| compound | symmetry | system | observed | method | remark | result |
|---|---|---|---|---|---|---|
| 6R-tantalum diselenide | R3m, #160 | - | TaSe2 (P63/mmc): volume 21.67 Å³/atom (diffraction) | rVV10 | - | average volume per atom 23 Å³ per atom |
| ZrTiSnS<sub>6</sub> | R3, #146 | - | - | PET-MAD-S 1.6+D3(BJ) (machine-learned potential) | - | average volume per atom 22 Å³ per atom |
| Mn<sub>3</sub>Fe<sub>2</sub>Co | Pm, #6 | - | - | PET-OMat-S (machine-learned potential) | - | formation energy per atom 0.1 eV/atom |
| GaAl<sub>2</sub>P<sub>3</sub> | P3m1, #156 | -0.8% [0001] uniaxial strain | - | r2SCAN | without LO-TO splitting | highest optical phonon frequency at Γ 457 1/cm |
| GaSCl | R3m | - | - | r2SCAN+D3(BJ) | - | average volume per atom 23 Å³ per atom |
| CrNi<sub>5</sub>Cu<sub>2</sub> | I4/mmm, #139 | - | - | LDA | - | magnetization M 0.2 Bohr magnetons per atom |
| Zr<sub>2</sub>AuIn<sub>3</sub> | R-3m, #166 | - | - | r2SCAN | - | DOS within ~0.2 eV of E<sub>F</sub> 0.569 states/eV per atom |
| NbRu<sub>4</sub>Al<sub>3</sub> | Cmmm, #65 | - | - | PET-MAD-S 1.6 (machine-learned potential) | - | frequency of the lowest Γ-point optical mode (negative values denote imaginary frequencies) 139.3 1/cm |
| Sn<sub>3</sub>Bi<sub>4</sub> | P-43m, #215 | under 2 GPa | - | PBEsol | - | average volume per atom 35 Å³ per atom |
| tetragonal barium tungstate | - | - | - | LDA | - | theoretical direct gap E<sub>g</sub>,dir 4.754 eV |
| Pt<sub>2</sub>ZnSi<sub>2</sub> | P-3m1, #164 | under 8 GPa | - | vdW-DF3-opt2 | - | theoretical band gap E<sub>g</sub> 0.0 eV |
| LaAuZnBi<sub>2</sub> | P3m1, #156 | - | - | PET-OMat-S (machine-learned potential) | - | frequency of the lowest Γ-point optical mode (negative values denote imaginary frequencies) 43.88 1/cm |
| BaRhPO<sub>6</sub> | P-31c, #163 | - | - | MACE-MPA-0 (machine-learned potential) | - | bulk modulus B 109 GPa |
| WCr<sub>2</sub>PtC | P4/mmm, #123 | +1% (001) biaxial strain | - | HSE06 | - | DOS within ~0.4 eV of E<sub>F</sub> 0.392 states/eV per atom; electron spin polarization in an energy window around E<sub>F</sub> 9.36 %; highest spin moment of any atom 2.485 μB; energy relative to the unstrained structure 3.760 meV atom⁻¹; half-trace of the in-plane stress tensor (compression negative) 4.447 GPa |
| TaW<sub>5</sub>Mo | Fmm2, #42 | - | - | EAM (force field) | - | shear modulus (VRH average) 135.4 GPa; VRH-averaged elastic modulus E 350.9 GPa; Voigt-Reuss-Hill Poisson ratio ν<sub>VRH</sub> 0.295; polycrystalline longitudinal sound velocity 5.144 km/s; v<sub>t</sub> (polycrystal) 2.772 km/s; θ<sub>D</sub> from elastic constants 364.9 K |
| Heusler TiFe<sub>2</sub>Ga | - | - | volume 12.54 Å³/atom (diffraction) | r2SCAN-L | - | average volume per atom 12 Å³ per atom |